DFT results

At the r2SCAN level, cadmium cyanamide (space group R-3m) (+1% biaxial strain in the (0001) plane) shows a static permittivity of 11.4.
According to PBEsol, HgMg7O8 (space group Cmmm) has a static permittivity of 15.9.
Experiment gives In2S3 (I41/amd) a static permittivity of 13.5. According to r2SCAN, indium sulfide (space group C2/m) has a static permittivity of 25.9.
According to r²SCAN+D4, RbC (space group P-62m) has a static permittivity of 7.8.
When LuTaO4 (M'-type fergusonite, P2/a, P2/c) is measured, the static permittivity is 16.2 (ceramic, 300 K, infrared reflectivity fit). According to r²SCAN+D3(BJ)-ATM, lutetium tantalate (space group Cmcm) has a static permittivity of 9.1.
At the GAM level, scandium(III) selenide (space group C2/m) (remark: doubtful) shows a static permittivity of 29.8.
According to PBEsol, BeZnS2 (space group Pmc21) has a static permittivity of 8.2.
At the r2SCAN level, Mg2Sb2O7 (space group C2/m) shows a static permittivity of 9.8.
According to PBEsol, La4Se3SCl4 (space group Pm) (remark: doubtful) has a static permittivity of 18.9.
At the r2SCAN level, LiNa2N9 (space group C2/m) shows a static permittivity of 7.5.
According to PBEsol, MgCaO2 (space group R-3m) has a static permittivity of 13.7.
At the r2SCAN level, Al2MgSiO6 (space group R-3) shows a static permittivity of 9.5.